InP, -1.2% uniaxial strain along [110] by DFT-PBEsol => calculated band gap 0.52 eV [observed: unstrained InP (sphalerite, F-43m): band gap 1.3 eV]
GaBAs2 in P-4m2, +2% biaxial strain in the (001) plane by PBEsol0 => calculated band gap 1.84 eV
D019 AlTi₃ by DFT (r2SCAN) => lattice parameter a 5.749 Å, cell length c 4.630 Å, ρ_calc 4.275 g/cm^3, avg. NN distance rNN 2.818 Å [observed: a = 5.798, c = 4.641 Å (D0_19, powder, 25.5 at.% Al, X-ray diffraction), density 4.2 g/cm³]
zinc-blende SiC, -1% uniaxial strain along [110] by revPBE+D3(BJ) => volume 10.1 Å^3/atom [observed: unstrained SiC (F-43m): volume 10.35 Å³/atom (diffraction)]
LiAg in I4₁/amd, no. 141 by DFT-PBE => N(E) within ~0.2 eV of EF 0.319 states/eV per atom, Fermi-surface average of vF 8.909 10⁵ m/s, intraband plasma frequency ωp (isotropic average) 6.760 eV, bare in-plane plasma frequency ωp,ab 6.155 eV, ωp ∥ c 7.830 eV, mean ρ0 × λ over crystal directions 10.67 10⁻¹⁶ Ω m²
rock-salt LiCl in Fm3̄m, no. 225, -1.5% biaxial strain in the (110) plane by DFT (LDA) => elastic strain energy 2.007 meV per atom, half-trace of the in-plane stress tensor (compression negative) -1.419 GPa
MgZn2O3 in I-4m2, +2% biaxial strain in the (100) plane by PET-MAD-S 1.6 (machine-learned potential) => volume 12.1 Å^3/atom
Ru₂BaP₂ in I4/mmm, no. 139 by DFT (r2SCAN) => N(E) within ~0.2 eV of EF 0.320 states/eV per atom, intraband plasma frequency ωp (isotropic average) 3.354 eV, bare in-plane plasma frequency ωp,ab 3.673 eV, ωp ∥ c 2.603 eV, mean ρ0 × λ over crystal directions 23.21 10⁻¹⁶ Ω m², ρλ perpendicular to the c-axis 19.94 10⁻¹⁶ Ω m²
RbW3 in Fm-3m by PW91 => formation energy 1.98 eV atom⁻¹
ZnLiF₃ in Pm3̄m, no. 221 by DFT-PBEsol => bulk elastic modulus 84 GPa
In₂PAs in I4̄2d, no. 122 by DFT-PBEsol => G_VRH 29.16 GPa, modulus of elasticity (Hill average) 75.40 GPa, single-crystal elastic constant C11 85.98 GPa, single-crystal elastic constant C12 47.92 GPa, single-crystal elastic constant C13 48.11 GPa, single-crystal elastic constant C33 85.87 GPa
ZnO, at 5 GPa by HSE06@PBE => calculated smallest direct gap 2.657 eV [observed: ZnO (P63mc) at ambient pressure: band gap 3.2 eV (300 K)]
AlBN₂ in P4̄m2, no. 115, +1.5% shear strain between [001] and [100] by DFT-PBE => calculated band gap 2.66 eV
defect chalcopyrite Ga₂HgS₄ by r2SCAN+D3(BJ) => harmonic mean of the directional hole effective masses 0.446 m0
delta′-NbN, +2.4% biaxial strain in the (0001) plane by DFT (r2SCAN) => N(E) within ~0.2 eV of EF 0.198 states/eV per atom, Fermi-surface average of vF 4.759 10⁵ m/s, elastic strain energy 27.53 meV per atom, half-trace of the in-plane stress tensor (compression negative) 16.56 GPa
greenockite (CdS) by DFT-PBEsol => volume 24.8 Å^3/atom [observed: volume 25.12 Å³/atom (diffraction)]
ZnSe, -1% biaxial strain in the (111) plane by DFT-PBE => lowest ω_opt(Γ) (< 0 if imaginary) 197.5 cm^-1
TiNbHfN₃ in I4mm, no. 107 by DFT (r2SCAN) => N(E) within ~0.2 eV of EF 0.316 states/eV per atom, intraband plasma frequency ωp (isotropic average) 7.099 eV, bare in-plane plasma frequency ωp,ab 8.594 eV, ωp ∥ c 1.865 eV, mean ρ0 × λ over crystal directions 8.133 10⁻¹⁶ Ω m², ρλ perpendicular to the c-axis 5.595 10⁻¹⁶ Ω m²
B₃N₂As in I4̄m2, no. 119, +1.6% biaxial strain in the (001) plane, other dimensions held by GLLB-SC => calculated smallest direct gap 1.795 eV
ZnMgO₂ in P6̄m2, no. 187, -1% biaxial strain in the (0001) plane by rigid-ion Morse (force field) => volume 10.9 Å^3/atom
Cu in Fm-3m, +1.6% biaxial strain in the (001) plane by DFT-PBE => ρλ perpendicular to the c-axis 6.781 10⁻¹⁶ Ω m², ρλ product along [001] 6.902 10⁻¹⁶ Ω m², half-trace of the in-plane stress tensor (compression negative) 1.247 GPa
Ti in Im-3m by DFT-PBEsol => ρ_calc 4.811 g/cm^3, avg. NN distance rNN 2.779 Å, lattice parameter a 3.209 Å, smallest separation between any titanium atom and another atom 2.779 Å [observed: density 4.32 g/cm³ (β, bcc, high-temperature phase, actual measurement temperature unclear), a = 3.306 Å (β, bcc, high-temperature phase, above 880 °C)]
cubic V₃Si, on the lattice of V3Ge by DFT-PBEsol => avg. NN distance rNN 2.422 Å, mean distance d_avg of the 12 nearest atoms from the Si site 2.630 Å
AlGaSb₂ in I4̄2d, no. 122 by DFT-PBEsol => volume 29.0 Å^3/atom